DFT results

PtMnO4 (space group Cmmm)
functional: rVV10
theoretical bandgap: 0.00 eV

AlCu (space group P-6m2), +1% uniaxial strain along [1-100]
functional: GGA-PBEsol
average DOS within approximately ±0.2 eV of the Fermi level: 0.245 states/eV per atom
average band velocity magnitude at EF: 8.322 10⁵ m/s
elastic strain energy: 0.893 meV/atom
axial stress under uniaxial loading (tensile positive): 1.193 GPa

Fe7Ni (space group Cmmm)
functional: PET-OMat-S (machine-learned potential)
remark: without LO-TO splitting
highest Γ-point phonon frequency: 305 cm-1

rock salt NbC (space group Fm-3m), -1.6% biaxial strain parallel to (001)
functional: GGA-PBEsol
remark: without LO-TO splitting
highest Γ-point phonon frequency: 597 cm-1
experimental value: unstrained NbC (Fm-3m): zone-centre TO phonon = 17 THz (zone-centre optical mode, TO and LO not distinguished)

NaNdS2 (space group R-3m)
functional: r2SCAN+D3(BJ)-ATM
magnetization M: 0.75 μB per atom

Sr2VTaO6 (space group I4/m)
functional: PBE+U
lattice parameter a: 5.613 angstrom
length of lattice vector c: 8.189 angstrom
experimental value: a = 5.604 Å (synchrotron X-ray powder diffraction)

Ca2Mg2HfScGe4 (space group Amm2), (001) plane strained biaxially by +1.6%, remaining dimensions unchanged
functional: GGA-PBEsol
average DOS within approximately ±0.2 eV of the Fermi level: 0.363 states/eV per atom
elastic strain energy: 5.097 meV/atom
⟨σ∥⟩ (tension positive): 2.590 GPa

cubic ZrO2 (space group Fm-3m), at 7.5 GPa
functional: GGA-PBEsol
orientationally averaged effective hole mass (harmonic average): 0.700 m0

TlSe-type In0.5Ga0.5Se, (100) plane strained biaxially by -4.5%, remaining dimensions unchanged
functional: PET-OMAD-S (machine-learned potential)
elastic strain energy: 30.12 meV/atom
⟨σ∥⟩ (tension positive): -4.963 GPa

VSSe (space group P-6m2), -2% biaxial strain parallel to (0001)
functional: r2SCAN+rVV10
magnetization M: 0.31 μB per atom

In4AlAsSb4 (space group R3m)
functional: PET-OMAD-S (machine-learned potential)
cell volume per atom: 32.2 Å3/atom

Ca2Mn3O5 (space group Cmmm)
functional: r²SCAN
largest single-site spin moment (m_max): 3.990 μB

NbSeTe (space group P63mc)
functional: r²SCAN
remark: doubtful: it includes the strain energy of another functional's geometry
E_form: -0.73 eV/atom

Fe4Co5Pt (space group Cmmm), +1% axial strain along [001] at fixed cross-section
functional: LDA
magnetization M: 1.92 μB per atom

ZrN (space group Fm-3m), fixed TiN cell
functional: GGA-PBE
average DOS within approximately ±0.2 eV of the Fermi level: 0.264 states/eV per atom
average band velocity magnitude at EF: 12.03 10⁵ m/s

LaYO3 (space group P3m1), +2% biaxial strain parallel to (0001)
functional: PBE0@PBE
theoretical min. direct gap: 6.905 eV